Task: estimate the PBEsol+D3 result for α-LiAlO2 (space group R-3m) (-1.2% biaxial strain in the (0001) plane).
Answer: volume 7.8 Å³ per atom
In the lab, unstrained LiAlO2 (P41212) shows a volume of 10.43 Å³/atom (345 K, diffraction).